tetragonal ZrAgGe2 (space group P4/nmm); BEEF-vdW; DOS within ~0.2 eV of EF 0.444 states/eV per atom
tetragonal Li2I3BrF2 (space group I4mm); GGA-PBEsol; volume per atom 26 Å3/atom
tetragonal V2NbCo3 (space group P4/mmm); SevenNet-0 (machine-learned potential) (remark: doubtful: it relaxed to a cell whose proportions differ from the given one's by over 8%); lowest optical phonon frequency at Γ (imaginary shown as negative) -61.47 cm⁻¹
orthorhombic Co2BC3 (space group Fmmm); DFT-LDA; DOS within ~0.4 eV of EF 0.711 states/eV per atom
RuSe4 (space group C2/m), +3% biaxial strain in the (001) plane; r²SCAN+rVV10; volume per atom 22 Å3/atom
V5MoC4 (space group P4/m); r²SCAN; calculated band gap Eg 0.0 eV
tetragonal Al2Se3 (space group I4_1md); r²SCAN; directional harmonic mean hole mass ⟨1/mh*⟩⁻¹ 0.629 mₑ; polycrystalline shear modulus in the Voigt-Reuss-Hill approximation 18.07 GPa; Hill Young's modulus EH 44.81 GPa; elastic modulus C11 73.54 GPa; elastic modulus C12 12.45 GPa
perovskite KZnF3 (space group Pm-3m); GGA-PBEsol; E_f -2.6 eV/atom
monoclinic GeTiO4 (space group C2); MACE-MPA-0 (machine-learned potential); E_f -2.5 eV/atom
tetragonal CrRhPtPd (space group P4mm); HSE; DOS within ~0.4 eV of EF 0.545 states/eV per atom; largest local magnetic moment (spin contribution) 3.257 μ_B
orthorhombic CrB (space group Cmcm); r²SCAN; volume per atom 8 Å3/atom [measured: volume 8.50 Å³/atom (diffraction)]
tetragonal Ru6CoSi7 (space group P4/mmm); BEEF-vdW; E_f -0.6 eV/atom
rhombohedral Sc3YSe3S3 (space group R3); mBJ; calculated lowest direct bandgap 2.296 eV
monoclinic TiNbSe4 (space group C2/m); LDA+U (remark: doubtful: the average over energy may be far from the value at the Fermi level itself, and can even change the other way); DOS within ~0.4 eV of EF 0.467 states/eV per atom
monoclinic Cs3RhF6 (space group C2/m), uniaxially strained by -2% along [010]; GGA-PBEsol; volume per atom 21 Å3/atom
orthorhombic Ru3Ni (space group Imm2); r²SCAN; polycrystalline shear wave velocity 3.483 km s⁻¹; Debye temperature from elastic constants 494.5 K